At the r²SCAN+SOC level, tetragonal ScHfRhZn(110) surface (P4mm, #99) (9.1 Å thick) shows an average DOS within approximately ±0.2 eV of the Fermi level of 0.658 states/eV per atom.

At the vdW-DF-cx level, monoclinic YIr₃(100) surface (C2/m, #12) (4.3 Å thick) shows an average DOS within approximately ±0.2 eV of the Fermi level of 1.139 states/eV per atom.

At the r2SCAN meta-GGA level, a (001) film of CaIn2Ir4Ge4 (about 13 Å thick (on the ordered crystal's own axes), with Si for the outermost Ge) shows an average DOS within approximately ±0.2 eV of the Fermi level of 0.400 states/eV per atom.

At the GGA-PBEsol level, Mo5Ir4Ni (P4/mmm) shows an average DOS within approximately ±0.2 eV of the Fermi level of 0.651 states/eV per atom, a G_H of 174.6 GPa, a Hill-averaged Young's modulus of 443.3 GPa, a C11 of 635.4 GPa, a C12 of 93.17 GPa and a C13 of 232.9 GPa.

According to GGA-PBEsol, a (100) film of Y2Pd2In (about 8 Å thick, with Cu for the outermost Pd) has an average DOS within approximately ±0.2 eV of the Fermi level of 0.765 states/eV per atom.

According to GGA-PBEsol, monoclinic NiCu(001) surface (C2/m, #12) (7.7 Å thick) has an average DOS within approximately ±0.2 eV of the Fermi level of 1.229 states/eV per atom, an electron spin polarization in an energy window around E_F of -36.56 % and a max. atomic spin moment m_s of 0.263 Bohr magnetons.

According to GGA-PBEsol, a film with its surfaces parallel to the (11-20) planes of LiCrSe₂ (slab thickness ca. 7 Å, Miller indices {110} in the underlying cubic lattice, K substitution at the outermost Li positions) has an average DOS within approximately ±0.2 eV of the Fermi level of 0.345 states/eV per atom, an electron spin polarization in an energy window around E_F of 98.36 % and a max. atomic spin moment m_s of 3.071 Bohr magnetons.

At the GGA-PBEsol level, C54 TiGe₂ (Fddd, #70) shows an average DOS within approximately ±0.2 eV of the Fermi level of 0.360 states/eV per atom.

According to r2SCAN meta-GGA, the (10-11) surface of Mn2Fe2Co (R-3m) (6.3 Å film) has an average DOS within approximately ±0.2 eV of the Fermi level of 0.779 states/eV per atom, an electron spin polarization in an energy window around E_F of -56.87 % and a max. atomic spin moment m_s of 3.930 Bohr magnetons.

According to r2SCAN meta-GGA, tetragonal Ba₂Ag₂CoO₂Se₂ (I4/mmm, #139) (remark: doubtful: it relaxed to a cell whose proportions differ from the given one's by over 8%) has an average DOS within approximately ±0.2 eV of the Fermi level of 0.053 states/eV per atom, an electron spin polarization in an energy window around E_F of -24.39 % and a max. atomic spin moment m_s of 2.536 Bohr magnetons. In the lab, it shows an ordered moment of 3.97 μB (for Co, 5 K, powder neutron diffraction).

At the HSE06 hybrid DFT level, the (10-10) surface of MgLaAg2 (P63/mmc) (12.5 Å film) shows an average DOS within approximately ±0.2 eV of the Fermi level of 0.603 states/eV per atom.

At the r2SCAN meta-GGA level, tetragonal NbRh₈(001) surface (I4/mmm, #139) (7.6 Å thick) shows an average DOS within approximately ±0.2 eV of the Fermi level of 1.480 states/eV per atom.